DFT results

Calculations on Hf3ZrO8 (hafnium zirconium oxide) (P-1, No. 2) with hybrid DFT (HSE06) yield an atomic volume of 11.6 Å³/atom.
Calculations on Ti6CN (C2, No. 5) with DFT (r2SCAN) yield an atomic volume of 14.2 Å³/atom.
Calculations on Ni4Ir (I4/m) with DFT (r2SCAN) yield an atomic volume of 11.4 Å³/atom.
With r2SCAN+rVV10, we obtain for Sc3ZrO6 (Ia-3) an atomic volume of 12.2 Å³/atom.
Calculations on rock salt titanium mononitride with r2SCAN+rVV10 yield an atomic volume of 9.4 Å³/atom. As measured, it has a volume of 9.51 Å³/atom (diffraction).
With DFT (r2SCAN), we obtain for CuCd2GaTe4 (I-42m) an atomic volume of 31.1 Å³/atom.
Calculations on Hf5BSb3 (P63/mcm, No. 193) with DFT (r2SCAN) yield an atomic volume of 19.4 Å³/atom.
With DFT (r2SCAN), we obtain for wolframite-type manganese(II) molybdate an atomic volume of 11.2 Å³/atom. When MnMoO4 (C2/m) is measured, the volume is 14.23 Å³/atom (diffraction).
Calculations on intermetallic Mg3Zn11 (P-6m2, No. 187) with DFT (r2SCAN) yield an atomic volume of 15.7 Å³/atom.
With DFT (r2SCAN), we obtain for intermetallic Fe5Ga3 (Cmmm, No. 65) an atomic volume of 12.7 Å³/atom.
Calculations on PdRh2Se4 (palladium rhodium selenide) (C2/m, No. 12) with DFT (r2SCAN) yield an atomic volume of 19.3 Å³/atom.
With HSEsol, we obtain for Ag32HfZr7Se32 (silver hafnium zirconium selenide) (I-42m, No. 121) an atomic volume of 25.3 Å³/atom.
Calculations on Mg2CdO3 (magnesium cadmium oxide) (Cmc21, No. 36) with hybrid DFT (HSE06) yield an atomic volume of 13.1 Å³/atom.
With DFT (r2SCAN), we obtain for TaW3 (Fm-3m) an atomic volume of 16.4 Å³/atom.
Calculations on BaMn2Fe4O11 (barium manganese iron oxide) (P63/mmc, No. 194) with r2SCAN+U yield an atomic volume of 10.6 Å³/atom.
With r2SCAN+rVV10, we obtain for Sn4TeS3 (Pmn21, No. 31) an atomic volume of 28.1 Å³/atom.
With DFT (r2SCAN), we obtain for MoRuP (molybdenum ruthenium phosphide) (Pnma, No. 62) an atomic volume of 13.5 Å³/atom.
With DFT (r2SCAN), we obtain for ErRhP (erbium rhodium phosphide) (Pnma, No. 62) an atomic volume of 16.6 Å³/atom.
With r2SCAN+rVV10, we obtain for CaRuB (P4/nmm) an atomic volume of 21.1 Å³/atom.
Calculations on Ta2VC2 (tantalum vanadium carbide) (R-3m, No. 166) with DFT-PBEsol yield an atomic volume of 11.7 Å³/atom.
With DFT (r2SCAN), we obtain for intermetallic Ta3Tc (P4/mmm, No. 123) an atomic volume of 16.9 Å³/atom.
With DFT (r2SCAN), we obtain for CaGa (R-3m) an atomic volume of 29.5 Å³/atom.
Calculations on Hf3Cu4Ge2 (P-62m) with DFT (r2SCAN) yield an atomic volume of 15.3 Å³/atom.
With r2SCAN+rVV10, we obtain for SrZrGe2O7 (C2, No. 5) an atomic volume of 13.8 Å³/atom.
With r2SCAN+rVV10, we obtain for BiBO (C2, No. 5) an atomic volume of 10.8 Å³/atom. When it is measured, the volume is 11.13 Å³/atom (diffraction).
Calculations on β-trisilicon tetranitride with DFT (r2SCAN) yield an atomic volume of 10.4 Å³/atom. Experimentally, Si3N4 (P63/m) has a volume of 10.42 Å³/atom (diffraction).
Calculations on Sc3Zr2N4 (scandium zirconium nitride) (R-3m, No. 166) with DFT (r2SCAN) yield an atomic volume of 13.2 Å³/atom.
Calculations on TiOsSi (titanium osmium silicide) (Ima2, No. 46) with DFT (r2SCAN) yield an atomic volume of 14.2 Å³/atom.
Calculations on stannite CuZn2InS4 with DFT (r2SCAN) yield an atomic volume of 20.4 Å³/atom.
Calculations on Fe13Ti7O30 (iron titanium oxide) (P1, No. 1) with r2SCAN+U yield an atomic volume of 10.4 Å³/atom.
With DFT (r2SCAN), we obtain for intermetallic NbPd6Cd (P4/mmm, No. 123) an atomic volume of 15.6 Å³/atom.
With DFT (r2SCAN), we obtain for AgPSe (Pnma, No. 62) an atomic volume of 22.8 Å³/atom.